We ran PBEsol on tetragonal NiSi3P4 in I-42m (ε_biax = +1% in the (001) plane) and found that its lattice parameter a is 5.214 Å, its cell parameter along the c axis is 10.25 Å, its density ρ is 3.179 g/cm3, its mean nearest-neighbour (NN) spacing is 2.198 Å, its minimum distance from P to its nearest neighbors is 2.149 Å and its distance from P to its farthest first-shell neighbor is 2.288 Å. Experimentally, unstrained NiSi3P4 (tetragonal famatinite type, I-42m) has a = 5.155, c = 10.345 Å (300 K, powder XRD).
We ran r²SCAN on tetragonal TaRuAl2 in I-4m2 and found that its mean atomic volume is 15.1 Å³/atom.
We ran PBEsol on rhombohedral Ga2S3 (gallium(III) sulfide) in R-3c and found that its mean atomic volume is 18.0 Å³/atom. When Ga2S3 (Cc) is measured, the volume is 21.34 Å³/atom (294 K, diffraction).
We ran MEAM (force field) on B1 niobium monocarbide (ε_biax = +3% in the (001) plane) and found that its E_strained − E_unstrained is 34.57 meV atom⁻¹ and its mean biaxial stress (tension positive) is 14.60 GPa.
We ran r²SCAN on cubic ordered Hf0.75Zr0.25N in Pm-3m and found that its D(E) averaged from about 0.2 eV below to about 0.2 eV above EF is 0.306 states/eV per atom.
When β-lanthanum (ε_biax = +1% in the (001) plane) is calculated with CHGNet 0.3.0 (machine-learned potential), the mean atomic volume is 37.3 Å³/atom. When unstrained La (Fm-3m) is measured, the volume is 37.30 Å³/atom (diffraction).
When rock-salt PbSe in Fm-3m (-1.5% biaxial strain in the (111) plane) is calculated with PBEsol, the lowest q = 0 optical phonon frequency ν_opt (minus sign if imaginary) is 48.98 cm-1.
When B2 RuTi in Pm-3m is calculated with r²SCAN, the mean atomic volume is 14.4 Å³/atom. In the lab, it shows a volume of 14.42 Å³/atom (diffraction).
We ran PBEsol on rhombohedral TiSiC2 in R3m (ε_biax = +1.5% in the (0001) plane, all other strains zero) and found that its E_strained − E_unstrained is 7.052 meV atom⁻¹ and its mean biaxial stress (tension positive) is 6.491 GPa.
When rutile GeO2 in P42/mnm is calculated with PBEsol, the electron effective mass m* is 0.23 m_0.
We ran GW (G0W0@PBE) on MgO in Fm-3m (at 6 GPa) and found that its computed E_gap is 7.65 eV. In experiments on MgO (Fm-3m) at ambient pressure, the band gap is 7.7 eV (approximate).
When half-Heusler LuAuSn is calculated with PET-OMAD-S (machine-learned potential), the Hill-averaged shear modulus GH is 38.22 GPa, the polycrystalline Young's modulus (Hill) is 100.5 GPa, the elastic modulus C11 is 138.5 GPa, the elastic modulus C12 is 66.91 GPa, the elastic modulus C44 is 39.93 GPa and the isotropic Poisson ratio (VRH) is 0.315.
We ran HSE06@PBE on rhombohedral B2PSb in R3m (ε_biax = +3% in the (0001) plane, all other strains zero) and found that its computed E_gap is 1.13 eV.
When rock-salt potassium chloride is calculated with PBEsol, the mean atomic volume is 30.5 Å³/atom. In the lab, it shows a volume of 30.94 Å³/atom (diffraction).
When hcp yttrium is calculated with PET-OMAD-S (machine-learned potential) (remark: without LO-TO splitting), the highest phonon wavenumber at q = 0 (without LO–TO splitting) is 122 cm-1.
When trigonal HfWTiC3 in P3m1 is calculated with PBEsol, the basal-plane ρλ is 14.11 10⁻¹⁶ Ω m², the ρλ along the c-axis is 15.68 10⁻¹⁶ Ω m², the isotropic Poisson ratio (VRH) is 0.215, the longitudinal sound velocity vl (polycrystalline) is 7.092 km s⁻¹, the shear sound speed (polycrystalline) is 4.275 km s⁻¹ and the elastic Debye temperature θD is 638.4 K.
We ran r2SCAN+SOC on hexagonal TiTaAg2 in P-6m2 (remark: doubtful: it includes the strain energy of another functional's geometry) and found that its formation enthalpy is 0.28 eV per atom.
We ran PBE0@PBE on rock-salt sodium fluoride (ε = -3% along [110], all other strain components zero) and found that its computed Eg (direct) is 9.416 eV. In experiments on unstrained NaF (Fm-3m), the band gap is 11.5 eV.
When B1 zirconium nitride (ε_biax = +2.4% in the (001) plane) is calculated with PBEsol, the basal-plane ρλ is 6.982 10⁻¹⁶ Ω m², the ρλ along the c-axis is 6.513 10⁻¹⁶ Ω m², the E_strained − E_unstrained is 24.80 meV atom⁻¹ and the mean biaxial stress (tension positive) is 13.11 GPa.
We ran GW (G0W0@PBE) on NaCl-type barium sulfide and found that its computed E_gap is 3.45 eV. When it is measured, the band gap is 3.81 eV (an indirect gap, at an unstated temperature).
We ran PBEsol on ZrSiC2 in R3m and found that its mean atomic volume is 13.1 Å³/atom.
We ran PBEsol on orthorhombic ordered Sn0.5Ge0.5O2 in Cmmm and found that its compression modulus is 211 GPa.
When wurtzite boron nitride is calculated with HSE06+D3(BJ), the computed E_gap is 6.54 eV. When BN (hexagonal, P63/mmc) is measured, the band gap is 6.4 eV (approximate).
We ran PBEsol on tetragonal MgCuO2 in P-4m2 and found that its elastic modulus C33 is 97.77 GPa, its elastic modulus C44 is 33.22 GPa, its largest on-site spin moment is 0.548 Bohr magnetons, its isotropic Poisson ratio (VRH) is 0.349, its longitudinal sound velocity vl (polycrystalline) is 6.200 km s⁻¹ and its shear sound speed (polycrystalline) is 2.986 km s⁻¹.
When zinc-blende indium phosphide in F-43m is calculated with PBEsol, the Hill-averaged shear modulus GH is 31.99 GPa, the polycrystalline Young's modulus (Hill) is 82.64 GPa, the elastic modulus C11 is 93.24 GPa, the elastic modulus C12 is 52.50 GPa, the elastic modulus C44 is 43.30 GPa and the isotropic Poisson ratio (VRH) is 0.292. Experiment gives it a shear modulus of 34 GPa, a Young's modulus of 95 GPa (polycrystal), a C11 of 101.1 GPa (298 K), a C12 of 56.1 GPa (298 K), a C44 of 45.6 GPa (298 K) and a Poisson's ratio of 0.37 (zincblende, single crystal, 300 K, stress and strain within (111) plane, derived from measured elastic constants, ultrasound velocity).
When cubic Si4GeC3 in P-43m is calculated with PBEsol, the mean atomic volume is 12.7 Å³/atom.
We ran GFN1-xTB (tight binding) on InAl2P2As in P3m1 and found that its lowest q = 0 optical phonon frequency ν_opt (minus sign if imaginary) is 33.37 cm-1.
We ran PBEsol on tetragonal ordered Ga0.5Al0.5Sb in P-4m2 (ε_biax = +1.2% in the (001) plane) and found that its computed Eg (direct) is 0.349 eV.
We ran PBEsol on trigonal SiC (silicon carbide) in P3m1 (ε_biax = +0.75% in the (0001) plane) and found that its lattice parameter a is 3.104 Å, its cell parameter along the c axis is 7.819 Å, its density ρ is 3.062 g/cm3, its mean nearest-neighbour (NN) spacing is 1.800 Å, its minimum distance from C to its nearest neighbors is 1.608 Å and its distance from C to its farthest first-shell neighbor is 1.900 Å. In the lab, unstrained SiC (phase not stated) shows a density of 3.2 g/cm³ (fiber).
When zinc-blende GeC in F-43m is calculated with PBEsol, the mean atomic volume is 11.9 Å³/atom.
We ran PBEsol on WC-type tantalum carbide and found that its density ρ is 14.16 g/cm3, its mean nearest-neighbour (NN) spacing is 2.256 Å, its lattice parameter a is 3.024 Å, its cell parameter along the c axis is 2.856 Å and its mean distance d_avg of the 6 nearest atoms from the Ta site is 2.256 Å. In the lab, TaC (cubic, Fm-3m) shows a density of 14.5 g/cm³ (293 K).
We ran PET-OMAD-S (machine-learned potential) on B1 lithium fluoride and found that its Hill-averaged shear modulus GH is 56.24 GPa, its polycrystalline Young's modulus (Hill) is 138.4 GPa, its elastic modulus C11 is 143.3 GPa, its elastic modulus C12 is 56.75 GPa, its elastic modulus C44 is 67.01 GPa and its isotropic Poisson ratio (VRH) is 0.231. Experimentally, it has a shear modulus of 45.8 GPa (single crystal, geometric mean [C44(C11-C12)/2]^1/2 from single-crystal stiffnesses), a Young's modulus of 116 GPa (cubic, polycrystal, 293 K, isotropic average from single-crystal data), a C11 of 117.7 GPa (adiabatic), a C12 of 47.67 GPa (NaCl type, single crystal, 298 K), a C44 of 62.8 GPa (NaCl type, single crystal) and a Poisson's ratio of 0.216 (isotropic average of measured elastic constants).